Computed values

According to r2SCAN, pyrochlore Lu2V2O7 (at 6 GPa) has a net spin moment of 0.18 μB per atom. In the lab, Lu2V2O7 (Fd-3m) shows a net moment of 0.176 μB/atom (at 5 K, by magnetisation measurements, on a polycrystal).

At the PBEsol level, a 2D slab of Ge3TeSeS4 (remark: doubtful) shows an electron affinity of 5.50 eV.

At the GAM level, monoclinic C26H10F4S4 (P21/c, No. 14) (at 2 GPa) shows a computed energy band gap of 1.91 eV.

At the HSE06 level, tetragonal Rb2ZnGeSe4 (P4/nbm, No. 125) shows an energy relative to the ordered I-42m structure of 10.01 meV atom⁻¹.

According to HSE06+D3(BJ), C5H5NTe3 (P-1) (+2.4% biaxial strain in the (001) plane) has a computed energy band gap of 0.79 eV.

At the HSE06+D3(BJ) level, C6H14N4O4Te2 (P-1) shows a computed energy band gap of 2.62 eV.

According to PET-OMat-S (machine-learned potential), orthorhombic V-Mo-Cu compound VMoCu14 (Imm2, No. 44) has an incompressibility of 140 GPa.

At the HSE06 level, hexagonal Sc-Ni-Ga compound ScNi3Ga2 (P63/mmc, No. 194) shows a computed energy band gap of 0.00 eV.